First-principles data

wurtzite AlAs [P63mc], +1.5% uniaxial strain along [1-100] / GFN1-xTB (tight binding) (remark: without LO-TO splitting) / top optical phonon 343 cm⁻¹ [experiment: unstrained AlAs (zinc blende, F-43m): highest zone-centre phonon = 363 cm⁻¹ (Raman)]
Li2SnBr4Cl2 [#139] / PBEsol (remark: without LO-TO splitting) / top optical phonon 321 cm⁻¹
CaLi5 [#191] / PBE (remark: without LO-TO splitting) / top optical phonon 369 cm⁻¹
cassiterite (tin dioxide), -1.5% uniaxial strain along [100] / PBEsol (remark: without LO-TO splitting) / top optical phonon 740 cm⁻¹ [experiment: unstrained SnO2 (rutile, P42/mnm): highest zone-centre phonon = 776 cm⁻¹ (single crystal, B2g, Raman)]
rock-salt SnAs [Fm-3m] / r2SCAN (remark: without LO-TO splitting) / top optical phonon 82 cm⁻¹
InBNP [#156] / MACE-MPA-0 (machine-learned potential) (remark: without LO-TO splitting) / top optical phonon 549 cm⁻¹
ordered GaSe0.5S0.5 [#160] / PBE+D3(BJ) (remark: without LO-TO splitting) / top optical phonon 340 cm⁻¹ [experiment: GaSe0.5S0.5 (alloy, layered hexagonal, P63/mmc): highest zone-centre phonon = 340 cm⁻¹ (Raman spectroscopy)]
Ge2ZrHfO6 [#25] / SevenNet-0 (machine-learned potential) (remark: without LO-TO splitting) / top optical phonon 736 cm⁻¹